Computed values

With LDA, we obtain for tetragonal ordered Hf₀.₅Zr₀.₂₅Ti₀.₂₅S₂ in P4̄2m, no. 111 (at p = 7.5 GPa) (remark: doubtful) a directionally averaged hole effective mass (harmonic mean) of 0.748 m0.

With PBE+D3(BJ), we obtain for monoclinic titanium trisulphide in P2₁/m, no. 11 (remark: doubtful: the gap is so narrow that the bands may be inverted) a directionally averaged hole effective mass (harmonic mean) of 0.549 m0. As measured, it has a hole mass of 0.37 m_e (along a, nano-ARPES).

Calculations on monoclinic PbS₂O₅ in P2₁/c, no. 14 ((001)-plane biaxial strain: +2%) with TPSS yield a directionally averaged hole effective mass (harmonic mean) of 1.680 m0.

Calculations on GeSi2O6 in C2 with PBE+D3 (remark: doubtful) yield a directionally averaged hole effective mass (harmonic mean) of 3.402 m0.

With PBE, we obtain for monoclinic LuGa₃O₆ in Cm, no. 8 ((010) in-plane biaxial strain of +2.4%, no out-of-plane cell relaxation) (remark: doubtful) a directionally averaged hole effective mass (harmonic mean) of 4.648 m0.

Calculations on orthorhombic Ba₂BiTaO₆ in Amm2, no. 38 with r2SCAN (remark: doubtful) yield a directionally averaged hole effective mass (harmonic mean) of 0.293 m0.

With PBEsol, we obtain for triclinic CsAlSiO₄ in P1, no. 1 (remark: doubtful) a directionally averaged hole effective mass (harmonic mean) of 7.130 m0.

Calculations on orthorhombic ordered Cd₀.₂₅Zn₀.₇₅S₀.₅Te₀.₅ in Cmm2, no. 35 with r2SCAN yield a directionally averaged hole effective mass (harmonic mean) of 0.290 m0.

Calculations on CsGeI2Br in Pmmm with PBE yield a directionally averaged hole effective mass (harmonic mean) of 0.362 m0.

Calculations on rhombohedral GaAlO₃ in R3, no. 146 with LAK (remark: doubtful) yield a directionally averaged hole effective mass (harmonic mean) of 2.101 m0.

With r2SCAN, we obtain for tetragonal Cs₃MgBr₅ in I4/mcm, no. 140 (remark: doubtful) a directionally averaged hole effective mass (harmonic mean) of 2.725 m0.

Calculations on rhombohedral ordered Cd₀.₂Mg₀.₈S in R3m, no. 160 with revPBE yield a directionally averaged hole effective mass (harmonic mean) of 0.646 m0.

With PBEsol, we obtain for MgCaO2 in R-3m a directionally averaged hole effective mass (harmonic mean) of 0.866 m0.

Calculations on cubic K₄SnS₄ in P4̄3m, no. 215 with PBEsol (remark: doubtful) yield a directionally averaged hole effective mass (harmonic mean) of 5.834 m0.

Calculations on Mg2GeSiP4 in I-4 (at 10 GPa) with PBEsol (remark: doubtful: the gap is so narrow that the bands may be inverted) yield a directionally averaged hole effective mass (harmonic mean) of 1.657 m0.

With revTPSS, we obtain for InGa2AlO6 in R3 (+2.4% biaxial strain in the (0001) plane, other dimensions held) (remark: doubtful) a directionally averaged hole effective mass (harmonic mean) of 1.682 m0.